Calculated properties

GaAl4BN6 (space group P3m1) by PET-OMat-S (machine-learned potential) => mean atomic volume 10.1 Å³ per atom
AgNiO2 (space group P-4m2) by GGA-PBEsol => mean atomic volume 11.6 Å³ per atom; vs experimental value: AgNiO2 (R-3m): volume = 11.45 Å³/atom (diffraction)
Ru₄Ge₃Pb (space group R3) by GGA-PBE => mean atomic volume 16.1 Å³ per atom
SnPt₂Li (space group Fm3̄m) by GGA-PBEsol => mean atomic volume 15.4 Å³ per atom
GaFe₂O₄ (space group Imma), -0.5% biaxial strain in the (100) plane by MACE-MPA-0 (machine-learned potential) => mean atomic volume 11.3 Å³ per atom
LuYH₆O₆ (space group P6̄) by GGA-PBEsol => mean atomic volume 8.2 Å³ per atom
SiGe (space group P-6m2) by GFN1-xTB (tight binding) => mean atomic volume 23.2 Å³ per atom
MgCr6Al2GaAs3 (space group P-6m2), +0.5% biaxial strain in the (0001) plane by GGA-PBE => mean atomic volume 14.2 Å³ per atom
ordered W₀.₇₅Mo₀.₂₅SSe (space group Cm), -0.8% biaxial strain in the (100) plane by PBE+D3(BJ) => mean atomic volume 18.4 Å³ per atom
β-Hg2MoO4 (space group P21/c), +1.6% uniaxial strain along [001] by r2SCAN+D3(BJ) => mean atomic volume 17.7 Å³ per atom
Ni₄PtSi₁₀ (space group Immm) by r2SCAN meta-GGA => mean atomic volume 13.6 Å³ per atom
Ni5Te8 (space group C2/m) by GGA-PBE => mean atomic volume 21.9 Å³ per atom
VTaS₅ (space group Amm2) by GGA-PBEsol => mean atomic volume 23.2 Å³ per atom
ordered ZnS₀.₄Se₀.₂Te₀.₄ (space group F222) by GGA-PBE => mean atomic volume 24.4 Å³ per atom
cubic gallium mononitride by GGA-PBEsol => mean atomic volume 11.4 Å³ per atom; vs experimental value: GaN (P63mc): volume = 11.52 Å³/atom (diffraction)
TiGeSiO₆ (space group P2) by rigid-ion Morse (force field) => mean atomic volume 16.6 Å³ per atom